cubic V₃NiN (Pm-3m) / GGA-PBEsol / VRH Poisson's ratio 0.311 / longitudinal sound velocity vl (polycrystalline) 7.696 km/s / polycrystalline transverse sound velocity 4.028 km/s / Debye temperature from elastic constants 599.0 K
cubic Hf₃Al (Pm-3n) / AM05 / VRH Poisson's ratio 0.278 / longitudinal sound velocity vl (polycrystalline) 4.117 km/s / polycrystalline transverse sound velocity 2.282 km/s / Debye temperature from elastic constants 279.1 K
TiCu4Cd (F-43m) / GGA-PBEsol / VRH Poisson's ratio 0.294 / longitudinal sound velocity vl (polycrystalline) 5.296 km/s / polycrystalline transverse sound velocity 2.860 km/s / Debye temperature from elastic constants 400.9 K
BaSrHgSi (F-43m) / r2SCAN meta-GGA / VRH Poisson's ratio 0.232 / longitudinal sound velocity vl (polycrystalline) 3.317 km/s / polycrystalline transverse sound velocity 1.960 km/s / Debye temperature from elastic constants 204.0 K
cubic Pb₂ZnWO₆ (lead zinc tungstate) (Fm-3m) / GGA-PBEsol / VRH Poisson's ratio 0.355 / longitudinal sound velocity vl (polycrystalline) 4.735 km/s / polycrystalline transverse sound velocity 2.246 km/s / Debye temperature from elastic constants 322.4 K
cubic Ba₂UCrO₆ (Fm-3m) / GGA-PBEsol / VRH Poisson's ratio 0.286 / longitudinal sound velocity vl (polycrystalline) 5.755 km/s / polycrystalline transverse sound velocity 3.152 km/s / Debye temperature from elastic constants 434.3 K
cubic MnTiF₆ (manganese fluorotitanate) (Fm-3m) / r2SCAN meta-GGA / VRH Poisson's ratio 0.330 / longitudinal sound velocity vl (polycrystalline) 6.577 km/s / polycrystalline transverse sound velocity 3.313 km/s / Debye temperature from elastic constants 442.9 K
cubic SrTlO₃ (Pm-3m) / GGA-PBEsol / VRH Poisson's ratio 0.315 / longitudinal sound velocity vl (polycrystalline) 4.838 km/s / polycrystalline transverse sound velocity 2.516 km/s / Debye temperature from elastic constants 339.9 K
rocksalt indium monoarsenide (Fm-3m) / HSE06 hybrid DFT / VRH Poisson's ratio 0.316 / longitudinal sound velocity vl (polycrystalline) 4.051 km/s / polycrystalline transverse sound velocity 2.103 km/s / Debye temperature from elastic constants 246.9 K; vs experimental value: InAs (F-43m): Poisson's ratio = 0.3, longitudinal speed of sound = 4.35 km/s, transverse speed of sound = 2.35 km/s; InAs (zinc blende, F-43m): Debye temperature = 247 K
cubic CuCl (copper monochloride) (F-43m), in the unit cell of CuBr / GFN1-xTB (tight binding) / VRH Poisson's ratio 0.254 / longitudinal sound velocity vl (polycrystalline) 3.891 km/s / polycrystalline transverse sound velocity 2.234 km/s / Debye temperature from elastic constants 254.3 K; vs experimental value: unstrained CuCl (F-43m): Debye temperature = 179 K; unstrained CuCl (zincblende, F-43m): Poisson's ratio = 0.396 (Hill average from single-crystal stiffnesses, ultrasonic pulse), longitudinal speed of sound = 3.512 km/s (Hill average from single-crystal stiffnesses, ultrasonic pulse), transverse speed of sound = 1.456 km/s (Hill average from single-crystal stiffnesses, ultrasonic pulse)
cubic KZnCl₃ (Pm-3m) / r2SCAN meta-GGA / VRH Poisson's ratio 0.287 / longitudinal sound velocity vl (polycrystalline) 4.858 km/s / polycrystalline transverse sound velocity 2.653 km/s / Debye temperature from elastic constants 307.3 K
cubic Ne (neon) (Fm-3m), under an applied pressure of 4 GPa / rVV10 / VRH Poisson's ratio 0.349
cubic SrGeH₆ (Fm-3m) / PBEsol+D3(BJ)-ATM / VRH Poisson's ratio 0.329 / longitudinal sound velocity vl (polycrystalline) 4.470 km/s / polycrystalline transverse sound velocity 2.256 km/s / Debye temperature from elastic constants 299.8 K
HfFe2Ge (Fm-3m) / vdW-DF / VRH Poisson's ratio 0.271 / longitudinal sound velocity vl (polycrystalline) 5.902 km/s / polycrystalline transverse sound velocity 3.308 km/s / Debye temperature from elastic constants 455.2 K
cubic YGaF₆ (Fm-3m) / DFT-LDA / VRH Poisson's ratio 0.329 / longitudinal sound velocity vl (polycrystalline) 6.758 km/s / polycrystalline transverse sound velocity 3.414 km/s / Debye temperature from elastic constants 451.3 K
orthorhombic CoPt₂Cu₃ (Pmmm) / DFT-LDA / VRH Poisson's ratio 0.339 / longitudinal sound velocity vl (polycrystalline) 4.890 km/s / polycrystalline transverse sound velocity 2.414 km/s / Debye temperature from elastic constants 350.6 K